Calculated properties

cubic CoGe (cobalt monogermanide) (space group P2<sub>1</sub>3), fixed CoSi cell by PET-MAD-S 1.6 (machine-learned potential) (remark: without LO-TO splitting) → ω<sub>max</sub>(Γ) 377 1/cm
cubic YHg (space group Pm-3m), (001)-plane biaxial strain: +2%, cell clamped out of plane by DFT (r2SCAN) (remark: without LO-TO splitting) → ω<sub>max</sub>(Γ) 88 1/cm
tetragonal InGa<sub>3</sub>Al<sub>2</sub>N<sub>6</sub> (space group P-4m2) by PET-OMat-S (machine-learned potential) (remark: without LO-TO splitting) → ω<sub>max</sub>(Γ) 751 1/cm
cubic Hf<sub>3</sub>AlC (space group Pm-3m) by SevenNet-0 (machine-learned potential) (remark: without LO-TO splitting) → ω<sub>max</sub>(Γ) 391 1/cm
rock-salt NaCl (space group Fm-3m), +3% uniaxial strain along [111] by DFT-PBEsol (remark: without LO-TO splitting) → ω<sub>max</sub>(Γ) 169 1/cm [observed: NaCl (Fm-3m): highest zone-centre phonon 164 cm⁻¹ (film, far-infrared transmission)]
ordered W<sub>0.5</sub>Mo<sub>0.5</sub>O<sub>3</sub>, nanosheet by DFT-PBEsol (remark: without LO-TO splitting) → ω<sub>max</sub>(Γ) 1046 1/cm
orthorhombic TiW (space group Cmmm) by DFT (r2SCAN) (remark: without LO-TO splitting) → ω<sub>max</sub>(Γ) 238 1/cm
rhombohedral Mg<sub>2</sub>Hg<sub>2</sub>S<sub>3</sub>Se (space group R3m) by MACE-MPA-0 (machine-learned potential) (remark: without LO-TO splitting) → ω<sub>max</sub>(Γ) 348 1/cm